DFT-r2SCAN run on AlIn3O6 in R3, no. 146, +0.5% (11-20) biaxial strain finished: lattice parameter c = 14.15 angstrom, ρ = 6.674 g cm⁻³, average distance from each atom to its closest neighbor = 1.996 angstrom, distance from indium to the closest atom in its first coordination shell = 2.107 angstrom, distance from In to its farthest first-shell neighbor = 2.290 angstrom, ε⊥ (normal to the (11-20) plane) = -0.399 %
DFT-PBEsol run on SnGe3 in R3m, no. 160, +1% (11-20) biaxial strain finished: lattice parameter c = 20.70 angstrom, ρ = 5.348 g cm⁻³, average distance from each atom to its closest neighbor = 2.522 angstrom, distance from tin to the closest atom in its first coordination shell = 2.603 angstrom, distance from Sn to its farthest first-shell neighbor = 2.666 angstrom, ε⊥ (normal to the (11-20) plane) = -0.590 %
DFT-PBEsol run on SnZnHgS4 in I-4, no. 82, -3% [110] uniaxial strain finished: lattice parameter c = 10.84 angstrom, ρ = 5.207 g cm⁻³, average distance from each atom to its closest neighbor = 2.367 angstrom, distance from tin to the closest atom in its first coordination shell = 2.418 angstrom, distance from Sn to its farthest first-shell neighbor = 2.420 angstrom, mean ε_trans = 0.747 %
DFT-PBEsol run on potassium cobalt trifluoride (KCoF3) in P4/mmm, no. 123, -2% [100] uniaxial strain finished: lattice parameter c = 4.077 angstrom, ρ = 3.981 g cm⁻³, average distance from each atom to its closest neighbor = 2.160 angstrom, distance from potassium to the closest atom in its first coordination shell = 2.817 angstrom, distance from K to its farthest first-shell neighbor = 2.871 angstrom, mean ε_trans = 0.691 %; vs experimental value: unstrained KCoF3 (perovskite, Pm-3m): density 3.82 g/cm³
DFT-PBE run on SiSbAsO7 in P6_3, no. 173, +0.8% (11-20) biaxial strain finished: lattice parameter c = 13.27 angstrom, ρ = 3.844 g cm⁻³, average distance from each atom to its closest neighbor = 1.765 angstrom, distance from silicon to the closest atom in its first coordination shell = 1.783 angstrom, distance from Si to its farthest first-shell neighbor = 1.830 angstrom, ε⊥ (normal to the (11-20) plane) = -0.455 %
DFT (LDA) run on SbFeO3 in R3m, no. 160, +3% [1-100] uniaxial strain finished: lattice parameter c = 6.690 angstrom, ρ = 6.622 g cm⁻³, average distance from each atom to its closest neighbor = 1.931 angstrom, distance from oxygen to the closest atom in its first coordination shell = 1.883 angstrom, distance from O to its farthest first-shell neighbor = 2.090 angstrom, mean ε_trans = -0.931 %
DFT-PBE run on GeSiO4 in P-3m1, no. 164, at a pressure of 2 GPa (remark: doubtful) finished: lattice parameter c = 9.022 angstrom, average distance from each atom to its closest neighbor = 1.664 angstrom
DFT-PBE run on CoSbO4 in I-4m2, no. 119, -0.8% (100) biaxial strain finished: lattice parameter c = 9.265 angstrom, ρ = 5.735 g cm⁻³, average distance from each atom to its closest neighbor = 1.935 angstrom, distance from cobalt to the closest atom in its first coordination shell = 1.889 angstrom, distance from Co to its farthest first-shell neighbor = 1.993 angstrom, ε⊥ (normal to the (100) plane) = 0.357 %
DFT-PBE run on PbSiGe2 in R3m, no. 160, -2% (11-20) biaxial strain finished: lattice parameter c = 20.69 angstrom, ρ = 5.956 g cm⁻³, average distance from each atom to its closest neighbor = 2.488 angstrom, distance from silicon to the closest atom in its first coordination shell = 2.394 angstrom, distance from Si to its farthest first-shell neighbor = 2.541 angstrom, ε⊥ (normal to the (11-20) plane) = 1.442 %
DFT-PBEsol run on In7Te10 in R32, no. 155, -1.2% (11-20) biaxial strain finished: lattice parameter c = 18.65 angstrom, ρ = 5.825 g cm⁻³, average distance from each atom to its closest neighbor = 2.776 angstrom, distance from indium to the closest atom in its first coordination shell = 2.736 angstrom, distance from In to its farthest first-shell neighbor = 2.865 angstrom, ε⊥ (normal to the (11-20) plane) = 0.957 %; vs experimental value: unstrained In7Te10 (R32): a = 14.873, c = 18.91 Å (diffraction)
DFT-PBEsol run on AlNaTe2 in I4/mcm, no. 140, +3% [100] uniaxial strain finished: lattice parameter c = 6.769 angstrom, ρ = 4.523 g cm⁻³, average distance from each atom to its closest neighbor = 2.824 angstrom, distance from tellurium to the closest atom in its first coordination shell = 2.647 angstrom, distance from Te to its farthest first-shell neighbor = 2.647 angstrom; vs experimental value: unstrained AlNaTe2 (I4/mcm): c = 6.71 Å
DFT-PBEsol run on Zr2Hf3O4N in R3m, no. 160 (remark: doubtful) finished: lattice parameter c = 40.27 angstrom